Computed values

* monoclinic ordered Mg0.75Zn0.25Se0.25Te0.75 (space group Pm): GGA-PBEsol average volume per atom 30.1 A^3/atom
* monoclinic Ag3NbS2Te2 (space group C2): GGA-PBEsol average volume per atom 25.2 A^3/atom
* tetragonal Cs2MoF5 (space group P4/mmm), -0.75% (001) biaxial strain: r2SCAN+D3(BJ)-ATM (remark: not the ground state) average volume per atom 22.3 A^3/atom
* tetragonal CuNiP (space group P4/nmm): revTPSS average volume per atom 11.8 A^3/atom
* kesterite Cu2ZnSnSe4, -1% [001] uniaxial strain: r²SCAN average volume per atom 23.0 A^3/atom; vs expt.: unstrained Cu2ZnSnSe4 (I-42m): volume = 22.93 Å³/atom (diffraction)
* tetragonal Pb2CuAuO4 (space group P4/mmm): MACE-MPA-0 (machine-learned potential) average volume per atom 16.0 A^3/atom
* monoclinic ordered Na0.75Li0.25CuS (space group C2/m): HSE12s average volume per atom 17.3 A^3/atom
* monoclinic InGa2BSb3P (space group Cm), +2% (010) biaxial strain: SOGGA average volume per atom 25.2 A^3/atom
* tetragonal CuAlSnSe4 (space group I-4), +2% (001) biaxial strain: r²SCAN average volume per atom 25.6 A^3/atom
* monoclinic SrCaMgSe3 (space group C2/c): r2SCAN+SOC average volume per atom 25.9 A^3/atom
* monoclinic Ga2S2Se (space group Cc): HSE average volume per atom 23.5 A^3/atom
* HfZrVN2 (space group R3m): LDA average volume per atom 12.1 A^3/atom
* PtAu2Cu (space group Cmmm): LDA average volume per atom 14.9 A^3/atom
* TlSbF6 (space group C2/m), -0.5% biaxial strain in the (001) plane: GGA-PBEsol average volume per atom 19.4 A^3/atom
* rhombohedral PtSn2Se6 (space group R-3): rVV10 average volume per atom 25.3 A^3/atom
* Sn3SeS5 (space group R3): HSE06+D3(BJ) average volume per atom 22.3 A^3/atom